Computed values

Task: estimate the PET-MAD-S 1.6 (machine-learned potential) result for the Pd-Au compound PdAu2 (#139).
Answer: ΔH_f -0.1 eV/atom

Q: What does SevenNet-l3i5 (machine-learned potential) give for the cerium lanthanum telluride CeLaTe6 (#38) (remark: doubtful: it includes the strain energy of another functional's geometry)?
A: The ΔH_f is -1.0 eV/atom.

Task: estimate the DFT (PBEsol) result for LiN3Si2 (#36) (remark: doubtful: it includes the strain energy of another functional's geometry).
Answer: ΔH_f -1.2 eV/atom

Task: estimate the r2SCAN meta-GGA result for Ge6Si5Sn (#6).
Answer: ΔH_f 0.0 eV/atom

Task: estimate the PET-OMat-S (machine-learned potential) result for the Sc-Fe-Co-Rh compound Sc4Fe3CoRh4 (#10).
Answer: ΔH_f -0.5 eV/atom

Q: What does r2SCAN meta-GGA give for o-HfO2 (#29) (remark: doubtful: it includes the strain energy of another functional's geometry)?
A: The ΔH_f is -3.9 eV/atom.
As measured, HfO2 (monoclinic, P21/c) has a formation enthalpy of -1144.7 kJ/mol (298 K).

Q: What does DFT (PBEsol) give for WC-type CTa (#187)?
A: The ΔH_f is -0.2 eV/atom.
In the lab, CTa (Fm-3m) shows a formation enthalpy of -143.6 kJ/mol (298 K).

Q: What does optB86b-vdW give for TaWS4 (Cm) (remark: doubtful: it includes the strain energy of another functional's geometry)?
A: The ΔH_f is -1.1 eV/atom.

Q: What does DFT (PBEsol) give for CoGePt2Si2Ti3 (#38)?
A: The ΔH_f is -0.9 eV/atom.

Q: What does LAK give for the W-Ta-Mo compound W14TaMo (#121) (remark: doubtful: it includes the strain energy of another functional's geometry)?
A: The ΔH_f is 0.1 eV/atom.

Q: What does MACE-MPA-0 (machine-learned potential) give for the lithium gallium indium oxide Li3GaIn2O6 (#12)?
A: The ΔH_f is -1.9 eV/atom.

Q: What does DFT (PBEsol) give for CdS3SeZn3 (#160)?
A: The ΔH_f is -0.7 eV/atom.

Task: estimate the DFT-LDA result for Bi2Ge2S2Te3 (#8) (remark: doubtful: it includes the strain energy of another functional's geometry).
Answer: ΔH_f -0.2 eV/atom

Task: estimate the DFT (PBEsol) result for hexagonal H3LaO3 (#176).
Answer: ΔH_f -2.0 eV/atom
Experiment gives it a formation enthalpy of -1416 kJ/mol (powder, 298.15 K, solution calorimetry).

Q: What does SevenNet-0+D3(BJ) (machine-learned potential) give for BiSbSe2Te (#12)?
A: The ΔH_f is -0.3 eV/atom.

Q: What does DFT-LDA give for Cu2GeSe4 (#121) (remark: doubtful: it includes the strain energy of another functional's geometry)?
A: The ΔH_f is -0.1 eV/atom.

Q: What does PET-OMAD-S (machine-learned potential) give for Remeika phase Ca3Rh4Sn13?
A: The ΔH_f is -0.6 eV/atom.

Task: estimate the DFT (PBE) result for HfO9Pb3SnZr (#8) (remark: doubtful: it includes the strain energy of another functional's geometry).
Answer: ΔH_f -2.1 eV/atom

Q: What does r²SCAN+D3(BJ) give for NbSe2Te2W (#187)?
A: The ΔH_f is -0.5 eV/atom.

Q: What does DFT (PBEsol) give for Tl3Ag (Fm-3m)?
A: The ΔH_f is 0.1 eV/atom.

Task: estimate the DFT (PBE) result for Hf2Ti2CN (Pm).
Answer: ΔH_f -1.0 eV/atom

Q: What does SevenNet-l3i5 (machine-learned potential) give for Al8As7P (#156)?
A: The ΔH_f is -0.5 eV/atom.

Task: estimate the MACE-MPA-0 (machine-learned potential) result for the vanadium hafnium tantalum carbide V2HfTa2C5 (#44).
Answer: ΔH_f -0.6 eV/atom

Task: estimate the MACE-MPA-0 (machine-learned potential) result for Sr2HgBi2 (Ibam).
Answer: ΔH_f -0.7 eV/atom